HfNbSe2Te2 (Cm, #8)
functional: MS-PBEl
density of states within about 0.2 eV of the Fermi level: 0.473 states/eV per atom

magnesium cobalt copper boride (MgCoCu2B) (P4/mmm, #123)
functional: r2SCAN
density of states within about 0.2 eV of the Fermi level: 0.556 states/eV per atom
shear modulus (Hill average): 57.10 GPa
Young's modulus (Hill average): 151.3 GPa
elastic constant C11: 295.0 GPa
elastic constant C12: 63.59 GPa
elastic constant C13: 57.92 GPa

Ge2Ga2S5 (P-3m1, #164), -2.4% isotropic strain within the (0001) plane
functional: TASK
density of states within about 0.2 eV of the Fermi level: 0.109 states/eV per atom

cobalt copper arsenide (CoCuAs) (P4/nmm, #129)
functional: r2SCAN
density of states within about 0.2 eV of the Fermi level: 0.571 states/eV per atom
spin polarisation near the Fermi level: 39.79 %
largest spin moment on one atom: 0.665 μB

L10 CoPt (P4/mmm, #123)
functional: PBEsol
density of states within about 0.2 eV of the Fermi level: 1.103 states/eV per atom
mean Fermi velocity: 3.953 10⁵ m/s
spin polarisation near the Fermi level: -61.32 %
largest spin moment on one atom: 1.827 μB
orbital moment of the most magnetic element: 0.089 μB
expt.: ordered moment = 1.7 μB (for Co, on a powder)

HfFeAl5 intermetallic (P4/mmm, #123), -2.4% isotropic strain within the (110) plane
functional: PBEsol
remark: doubtful: the average over energy may be far from the value at the Fermi level itself, and can even change the other way
density of states within about 0.2 eV of the Fermi level: 0.386 states/eV per atom

Ge2MoTe4 (C2/m, #12)
functional: GAM
density of states within about 0.2 eV of the Fermi level: 0.437 states/eV per atom

ZrAgZn (P-62m)
functional: PBEsol
density of states within about 0.2 eV of the Fermi level: 0.813 states/eV per atom
shear modulus (Hill average): 31.44 GPa
Young's modulus (Hill average): 86.77 GPa
elastic constant C11: 150.8 GPa
elastic constant C12: 102.1 GPa
elastic constant C13: 105.2 GPa

tantalum ruthenium chromium nitride (TaRu2CrN4) (R3m, #160)
functional: BEEF-vdW
density of states within about 0.2 eV of the Fermi level: 0.370 states/eV per atom
spin polarisation near the Fermi level: 95.02 %
largest spin moment on one atom: 2.767 μB

Sr2AuSn intermetallic (Amm2, #38)
functional: rev-vdW-DF2
remark: doubtful: it relaxed to a cell whose proportions differ from the given one's by over 8%
density of states within about 0.2 eV of the Fermi level: 0.954 states/eV per atom
mean Fermi velocity: 2.834 10⁵ m/s

TaTiCo3Cu intermetallic (R3m, #160), +0.8% strain applied along the [0001] axis
functional: PBEsol
density of states within about 0.2 eV of the Fermi level: 1.280 states/eV per atom
energy relative to the unstrained cell: 0.896 meV/atom
uniaxial stress, positive in tension: 2.581 GPa

CoAg2Cu2Al5 (Cm)
functional: r²SCAN+rVV10
density of states within about 0.2 eV of the Fermi level: 0.279 states/eV per atom

barium germanide (Ba3Ge4) (Immm, #71), pressurized to 1.5 GPa
functional: PBEsol
density of states within about 0.2 eV of the Fermi level: 0.547 states/eV per atom

Ag2Al5 intermetallic (C2/m, #12)
functional: PBEsol
density of states within about 0.2 eV of the Fermi level: 0.375 states/eV per atom
shear modulus (Hill average): 28.11 GPa
Young's modulus (Hill average): 76.74 GPa
Poisson's ratio (Hill average): 0.365
longitudinal speed of sound in a polycrystal: 5.077 km/s
transverse speed of sound in a polycrystal: 2.342 km/s

Sc2IrAgAl4 (Amm2), -1.5% biaxial strain in the (010) plane
functional: LDA
density of states within about 0.2 eV of the Fermi level: 0.479 states/eV per atom

GeSeTe, freestanding sheet, ε_biax = -0.5% in plane
functional: HSE12s
density of states within about 0.2 eV of the Fermi level: 0.336 states/eV per atom
energy relative to the unstrained cell: 0.948 meV/atom
mean in-plane stress, positive in tension: -0.394 N/m

calcium nickel oxide (CaNiO2) (P4/mmm, #123)
functional: r2SCAN
density of states within about 0.2 eV of the Fermi level: 0.480 states/eV per atom
mean Fermi velocity: 2.471 10⁵ m/s
spin polarisation near the Fermi level: -56.56 %
largest spin moment on one atom: 0.549 μB

TiRu2Ni3Al4 intermetallic (P4mm, #99)
functional: AM05
density of states within about 0.2 eV of the Fermi level: 0.475 states/eV per atom

PdCu4Ga intermetallic (F-43m, #216)
functional: rVV10
density of states within about 0.2 eV of the Fermi level: 0.336 states/eV per atom

hcp Mg (P63/mmc)
functional: LDA
remark: doubtful
density of states within about 0.2 eV of the Fermi level: 0.370 states/eV per atom

MgPtNiIn intermetallic (F-43m, #216), pressurized to 6 GPa
functional: TM
density of states within about 0.2 eV of the Fermi level: 0.499 states/eV per atom
mean Fermi velocity: 6.769 10⁵ m/s

SmIn2O4Cl (P4/mmm, #123), in the unit cell of SmBi2O4Cl
functional: r2SCAN
density of states within about 0.2 eV of the Fermi level: 0.559 states/eV per atom
spin polarisation near the Fermi level: 96.29 %
largest spin moment on one atom: 4.972 μB

Pt4Ni5 intermetallic (I4/mmm, #139)
functional: BEEF-vdW
density of states within about 0.2 eV of the Fermi level: 1.547 states/eV per atom
spin polarisation near the Fermi level: -56.86 %
largest spin moment on one atom: 0.752 μB

barium copper phosphide (BaCu4P2) (R-3m, #166), -3% isotropic strain within the (0001) plane
functional: r2SCAN
density of states within about 0.2 eV of the Fermi level: 0.285 states/eV per atom
mean in-plane stress, positive in tension: -6.740 GPa